Computed values

## Sb2S2Te, atomically thin sheet, two layers, parallel, S over Te
TASK results
electron affinity: 4.43 eV

## LaNiSnGe (space group Cmcm)
OFR2 results
density of states within about 0.4 eV of the Fermi level: 0.436 states/eV per atom

## Rh2AlGa (space group Fm-3m), 1 + 1 superlattice
r²SCAN results
energy of formation: -0.95 eV per atom

## Eu4As2O (space group I4/mmm)
HSE results
energy of formation: -1.74 eV per atom

## ZrTiCo4 (space group F-43m)
GGA-PBEsol results
volume: 12.4 Å³ per atom

## SrLiCuO2 (space group Imma), 1 + 1 superlattice
MACE-MPA-0 (machine-learned potential) results
energy of formation: -1.81 eV per atom

## HfPd3 (space group Pm-3m)
TASK results
computed band gap: 0.00 eV

## CoNi3Al2 (space group Cm)
GGA-PBEsol results
mean distance from Ni to its 12 nearest neighbours: 2.514 Å

## BaAuP (space group I-4m2)
r²SCAN results
energy of formation: -0.97 eV per atom

## GeGaBiSe (space group P3m1)
RPA@r²SCAN results
energy of formation: -0.21 eV per atom

## Zr2C (space group P-3m1)
HSE results
computed band gap: 0.00 eV

## CaMgGeSiN4 (space group I-4), 1 + 1 superlattice
HSE06+BSE results
refractive index at 589 nm with excitons: 2.344

## orthorhombic iridium monosilicide
SG4 results
volume: 13.9 Å³ per atom
measured: volume = 13.99 Å³/atom (diffraction)

## CaMnO2 (space group Pmmm), 3 + 3 superlattice
r²SCAN results
mean distance from Mn to its 6 nearest neighbours: 2.271 Å

## Zr3In (space group Pm-3n)
revTPSS results
density of states within about 0.4 eV of the Fermi level: 1.156 states/eV per atom

## CuCNS (space group P6_3mc)
MACE-MPA-0 (machine-learned potential) results
volume: 17.9 Å³ per atom
measured: CuCNS (Pbca): volume = 16.53 Å³/atom (diffraction)